Computed values

Compound, Space group, Case, experiment, Theory, Result
anduoite (RuAs2), -, (001) in-plane biaxial strain of +2.4%, unstrained RuAs2 (Pnnm): volume = 16.61 Å³/atom (diffraction), PBE, volume 18 Å3/atom
rhombohedral PbZnTe2, "R-3m, No. 166", -, -, SevenNet-l3i5 (machine-learned potential), lowest Γ-point phonon frequency excluding acoustic modes (imaginary reported as negative) -59.60 cm⁻¹